Q: What does PET-OMat-S (machine-learned potential) give for TlInClBr [P4mm]?
A: The formation energy is -0.94 eV per atom.

Q: What does PET-MAD-S 1.6 (machine-learned potential) give for Ba2ZrTiO6 [P4/mmm] (+1% uniaxial strain along [110])?
A: The energy relative to the unstrained cell is 1.115 meV/atom and the uniaxial stress, positive in tension is 2.557 GPa.

Q: What does DFT-PBE give for rhombohedral NaNbO3 [R3c, No. 161] (remark: doubtful: it includes the strain energy of another functional's geometry)?
A: The formation energy is -2.53 eV per atom.
In experiments on NaNbO3 (orthorhombic perovskite, Pbcm), the formation enthalpy is -1299 kJ/mol, or -2.692 eV/atom (powder, 298 K, oxide melt solution calorimetry with thermochemical cycle).

Task: estimate the DFT-PBE result for Ba2Pd4PAs3 [P4mm, No. 99] (+2% biaxial strain in the (110) plane).
Answer: strain normal to the (110) plane -2.423 %

Q: What does DFT-r2SCAN give for Na3LiZn2S4 [Imm2, No. 44] (+2.4% uniaxial strain along [100])?
A: The electron effective mass is 0.26 electron masses.

Q: What does GFN1-xTB (tight binding) give for Pb3SnTe4 [Cmmm, No. 65]?
A: The bulk modulus is 100 GPa.

Task: estimate the DFT-PBEsol result for PdSn4 [Ccce, No. 68].
Answer: volume 23.6 Å³ per atom
Experimentally, it has a volume of 23.55 Å³/atom (diffraction).

Q: What does DFT-PBEsol give for CsLi2CuO2 [I4/mmm, No. 139]?
A: The volume is 14.1 Å³ per atom.

Q: What does DFT-PBE give for YSc2N3 [P-3m1] (at 3 GPa)?
A: The change in volume is -1.573 %.

Q: What does DFT-PBEsol give for SiGe2N4 [I-42d, No. 122] (-1.5% biaxial strain in the (001) plane) (remark: without LO-TO splitting)?
A: The highest zone-center phonon is 904 cm⁻¹.

Task: estimate the DFT-r2SCAN result for MnFePt6 [P4/mmm] (+1.5% biaxial strain in the (100) plane).
Answer: density of states at the Fermi level 0.643 states/eV per atom and largest spin moment on one atom 4.054 μB

Q: What does DFT-PBEsol give for RuAl [P-6m2, No. 187]?
A: The density of states within about 0.2 eV of the Fermi level is 0.554 states/eV per atom and the mean Fermi velocity is 6.026 10⁵ m/s.

Task: estimate the DFT-PBEsol result for Si5Ge3Sn2 [R3m, No. 160] (+2.4% uniaxial strain along [0001]).
Answer: volume 23.8 Å³ per atom

Q: What does DFT-PBEsol give for CuAu-ordered Ga2AsSb [P-4m2, No. 115] (+1% uniaxial strain along [001], other dimensions held)?
A: The energy relative to the unstrained cell is 0.739 meV/atom and the uniaxial stress, positive in tension is 0.921 GPa.

Task: estimate the DFT (LDA) result for a sheet of NbWS4 (-1% uniaxial strain in its plane, at right angles to a shortest lattice vector).
Answer: work function 6.18 eV

Q: What does PET-OMAD-S (machine-learned potential) give for Sr3HfTiO7 [I4mm, No. 107] (+2% biaxial strain in the (110) plane, other dimensions held)?
A: The energy relative to the unstrained cell is 10.78 meV/atom and the mean in-plane stress, positive in tension is 6.019 GPa.

Task: estimate the GW (G0W0 from PBE) result for Mg2SO [P4/mmm, No. 123].
Answer: calculated band gap 4.70 eV

Q: What does GLLB-SC give for InAlO3 [R32, No. 155]?
A: The calculated smallest direct gap is 5.161 eV.

Task: estimate the DFT-PBEsol result for Ag3Ti5 [Amm2].
Answer: density 7.110 g/cm³, mean distance to the nearest neighbour 2.741 Å, lattice constant a 3.104 Å, lattice constant b 6.656 Å, lattice constant c 12.73 Å and mean distance from the Ti site to its 12 nearest neighbours 2.891 Å

Q: What does PBE+D3 give for cadmium thiogallate (CdGa2S4)?
A: The volume is 22.7 Å³ per atom.
Experimentally, CdGa2S4 (I-4) has a volume of 22.37 Å³/atom (diffraction).

Q: What does AM05 give for Ti4C3N [R-3m] (+1.5% biaxial strain in the (0001) plane)?
A: The volume is 9.9 Å³ per atom.

Task: estimate the HSE06@PBE result for Al2PAs [P3m1, No. 156] (-2.4% uniaxial strain along [0001], other dimensions held).
Answer: calculated band gap 2.33 eV

Q: What does GFN1-xTB (tight binding) give for B1 PbSe (-0.8% uniaxial strain along [110])?
A: The energy relative to the unstrained cell is 0.329 meV/atom and the uniaxial stress, positive in tension is -0.524 GPa.

Q: What does PET-OMat-S (machine-learned potential) give for rutile MoO2 [P42/mnm, No. 136] (started as P21/c)?
A: The volume is 12.0 Å³ per atom.
As measured, it has a volume of 11.02 Å³/atom (diffraction).

Q: What does GFN1-xTB (tight binding) give for MnP-type NiSi (+2.4% biaxial strain in the (001) plane) (remark: doubtful: it relaxed to a cell whose proportions differ from the given one's by over 8%)?
A: The energy relative to the unstrained cell is 5.998 meV/atom and the mean in-plane stress, positive in tension is 2.768 GPa.

Q: What does PET-OMAD-S (machine-learned potential) give for Hf2ZrTiN4 [Cm]?
A: The formation energy is -1.94 eV per atom.

Q: What does DFT-PBE give for PtNiGe2 [Pmc21, No. 26] (-1% uniaxial strain along [100])?
A: The lattice constant a is 3.562 Å, the lattice constant b is 6.080 Å, the lattice constant c is 5.630 Å, the density is 10.87 g/cm³, the mean distance to the nearest neighbour is 2.425 Å and the shortest distance from Pt to its first shell of neighbours is 2.470 Å.

Task: estimate the DFT-PBE result for CoRhAl4 [R-3m].
Answer: volume 15.9 Å³ per atom

Q: What does DFT-PBEsol give for a sheet of GeSb2S4 (-0.5% biaxial strain in its plane)?
A: The mean distance to the nearest neighbour is 2.630 Å, the height between the outermost atoms is 9.864 Å, the shortest distance from Sb to its first shell of neighbours is 2.634 Å and the longest distance from Sb to its first shell of neighbours is 2.856 Å.

Task: estimate the PBE0@PBE result for InAl2N3 [Cmc21] (+2% biaxial strain in the (001) plane).
Answer: calculated smallest direct gap 3.836 eV

Task: estimate the HSE06@PBE result for Hf2ZrO6 [Immm, No. 71].
Answer: calculated smallest direct gap 5.491 eV

Q: What does EAM (force field) give for Ta2MoCo9 [R3m] (remark: without LO-TO splitting)?
A: The highest zone-center phonon is 296 cm⁻¹.